DFT results

Ba2PdLi (R3m) / hybrid DFT (HSE06) / cell volume per atom 39 Å^3/atom
Hg2SnPbAs4 (I-42m) / SevenNet-0 (machine-learned potential) / cell volume per atom 31 Å^3/atom
Ag2Cu3Al2 (C2/m), ε_[001] = -3%, uniaxial / PET-MAD-S 1.6 (machine-learned potential) / cell volume per atom 14 Å^3/atom
ZrAlN2 (I41/amd) / SG4 / cell volume per atom 10 Å^3/atom
HgPdAu6 (I4/mmm) / MS0 / cell volume per atom 17 Å^3/atom
Y2NiZn (P4/mmm) / DFT (LDA) / cell volume per atom 19 Å^3/atom
Cd5Hg2S6Se (Imm2) / Stillinger-Weber (force field) / cell volume per atom 25 Å^3/atom
SnGe4Si (Imm2), at 1.5 GPa / MACE-MPA-0 (machine-learned potential) / cell volume per atom 24 Å^3/atom
BaCu4Sb2 (Cmmm) / DFT (r2SCAN) / cell volume per atom 21 Å^3/atom
Sr2PN (Cm) / r²SCAN+SOC / cell volume per atom 27 Å^3/atom
Al2O3 (Cmc21) / DFT (PBEsol) / cell volume per atom 13 Å^3/atom [observed: Al2O3 (R-3c): volume = 8.47 Å³/atom (diffraction)]
Sr2CN2F2 (P-3m1), ε_[1-100] = -0.5%, uniaxial / DFT (r2SCAN) / cell volume per atom 17 Å^3/atom
Ca2Bi3 (Immm) / hybrid DFT (HSE06) / cell volume per atom 32 Å^3/atom
Ag2Sb (Fm-3m) / DFT (r2SCAN) / cell volume per atom 23 Å^3/atom
Hf4CuGeC2 (P-6m2) / PET-OMAD-S (machine-learned potential) / cell volume per atom 15 Å^3/atom
CaCuAl (P-6m2) / DFT (LDA) / cell volume per atom 20 Å^3/atom
FrSr2F5 (I4/mmm) / r²SCAN+SOC / cell volume per atom 20 Å^3/atom
Cu2RhAl3 (Cmmm) / DFT (PBEsol) / cell volume per atom 13 Å^3/atom
MgRuSn2O6 (C2/m) / MACE-MPA-0 (machine-learned potential) / cell volume per atom 12 Å^3/atom
Sb4AlNAs4 (I-4), ε_[110] = +1%, uniaxial / hybrid DFT (HSE06) / cell volume per atom 25 Å^3/atom
CsCl-type RhIn (Pm-3m), biaxially strained by -3% in the (001) plane / DFT (r2SCAN) / cell volume per atom 16 Å^3/atom [observed: unstrained RhIn (Pm-3m): volume = 16.32 Å³/atom (diffraction)]
SrOF (C2/m) / DFT (r2SCAN) / cell volume per atom 16 Å^3/atom
ordered Zn0.5Hg0.5S (Pmn21) / PET-OMAD-S (machine-learned potential) / cell volume per atom 23 Å^3/atom
LaInSi (Pmmm) / PET-MAD-S 1.6 (machine-learned potential) / cell volume per atom 25 Å^3/atom
TaW5 (Cmmm), ε_[001] = -2.4%, uniaxial / r²SCAN+D3(BJ) / cell volume per atom 16 Å^3/atom
Cs3SeO4H (P-43m) / DFT (PBEsol) / cell volume per atom 25 Å^3/atom
Sc2In2Se5S (Cm) / rVV10 / cell volume per atom 27 Å^3/atom
VMoO5 (P4/n) / rVV10 / cell volume per atom 13 Å^3/atom [observed: volume = 13.30 Å³/atom (diffraction)]
Y3AlHf2N4 (Cm) / BEEF-vdW / cell volume per atom 16 Å^3/atom
ordered AlP0.25As0.75 (P-4m2) / DFT (LDA) / cell volume per atom 22 Å^3/atom
Pb4Ge2SeTe5 (P3m1) / DFT (r2SCAN) / cell volume per atom 32 Å^3/atom
CdSn4Te5 (I4) / DFT (PBEsol) / cell volume per atom 30 Å^3/atom